Simulation summary

| Crystal | Symmetry | Functional | Result | expt. |
|---|---|---|---|---|
| Zr₂Ti₂Cu₃ | P6/mmm, hexagonal | DFT-PBEsol | ΔE_f -0.1 eV/atom | - |
| FeO | C2/m, monoclinic | r²SCAN+U | volume 10 Å³ per atom | FeO (R-3m): volume = 10.07 Å³/atom (8 K, diffraction) |